[DFT (LDA)] TiRh5 in #65, at a pressure of 10 GPa: volume per atom = 13 Å³ per atom
[MACE-MPA-0 (machine-learned potential)] ReCoB2 in #38: shear modulus (VRH average) = 106.8 GPa, Young's modulus E in the Hill approximation = 290.1 GPa, ν_VRH = 0.358, isotropic aggregate VP = 6.281 km s⁻¹, polycrystalline transverse sound velocity = 2.953 km s⁻¹, ΘD (elastic) = 475.0 K
[DFT-r2SCAN] BaPtInSn2 in #44, under biaxial strain of +0.8% in the (001) plane: density of states within about 0.2 eV of the Fermi energy = 0.405 states/eV per atom, strain energy = 1.000 meV atom⁻¹, avg. in-plane stress (+ = tension) = 0.729 GPa
[DFT-PBEsol] Ti4RhAu3 in I4/mmm (remark: without LO-TO splitting): highest phonon wavenumber at q = 0 (without LO–TO splitting) = 278 cm-1
[SevenNet-0 (machine-learned potential)] ordered Cd0.75Zn0.25Se in #160: volume per atom = 28 Å³ per atom
[DFT-r2SCAN] Cs4H3Br in Pmmm (remark: doubtful): mh* (harmonic average over directions) = 0.998 m0
[SOGGA] Heusler TiCo2Al in Fm-3m: density of states within about 0.2 eV of the Fermi energy = 0.498 states/eV per atom, Fermi velocity averaged over the Fermi surface = 3.007 10⁵ m/s, degree of spin polarisation around EF = 54.44 %, max. atomic spin moment ms = 0.559 μ_B; vs expt.: ordered moment = 0.35 μB (for Co)
[DFT-PBEsol] CsAg2CeCl6 in R3: volume per atom = 28 Å³ per atom
[optPBE-vdW] MgAu2O4 in #88: volume per atom = 12 Å³ per atom
[AM05] VWSi2C4 in #156: density of states within about 0.2 eV of the Fermi energy = 0.329 states/eV per atom
[DFT-PBEsol] Ag2LuGaSe2Te2 in C2: electron effective mass m* = 0.17 m0
[DFT-PBEsol] ordered HgSe0.75Te0.25 in #160, under biaxial strain of -2.4% in the (11-20) plane: frequency of the lowest Γ-point optical mode (negative values denote imaginary frequencies) = 14.44 cm-1
[DFT-PBEsol] Fr2NbSeCl5 in #107: mh* (harmonic average over directions) = 1.510 m0, shear modulus (VRH average) = 5.36 GPa, Young's modulus E in the Hill approximation = 13.84 GPa, C11 = 20.86 GPa, C12 = 5.91 GPa
[r2SCAN+SOC] W3Zn2CdIn6 in #69: density of states within about 0.4 eV of the Fermi energy = 0.177 states/eV per atom
[vdW-DF3-opt2] Cd3Zn2STe4 in Cm, -3.6% biaxial strain in the (010) plane: calculated lowest direct bandgap = 0.650 eV
[MACE-MPA-0 (machine-learned potential)] ordered Zn0.2Hg0.8Se in #82: shear modulus (VRH average) = 14.10 GPa, Young's modulus E in the Hill approximation = 38.03 GPa, C11 = 56.82 GPa, C12 = 31.54 GPa, C13 = 37.34 GPa, C33 = 51.94 GPa